Computed values

Formula; Space group; Theory; Volume [Å³/atom]; experimental value
ScNi3PtAu; R3m; DFT-PBEsol; 14; -
Ba4S3O; P-43m; AM05; 37; -
Au3Sn2; Fdd2; PET-OMat-S (machine-learned potential); 22; -
YSc2GaO; Cmcm; DFT-PBEsol; 17; -
K4ThO4; C2/m; DFT-PBEsol; 21; -
MnP-type nickel monosilicide; -; OFR2; 12; volume 12.15 Å³/atom (diffraction)
CsLiZrF6; P312; DFT-HSE06; 19; -
Ni3PtPd8Tl4; I4/mmm; DFT-r2SCAN; 16; -
MgHfZrAg; P4mm; DFT-r2SCAN; 21; -
Sc4NbCo5; P4/mmm; DFT-PBEsol; 15; -
Heusler NbNi2Ga; -; DFT-r2SCAN; 13; -
La2YLuO6; R3; MACE-MPA-0 (machine-learned potential); 16; -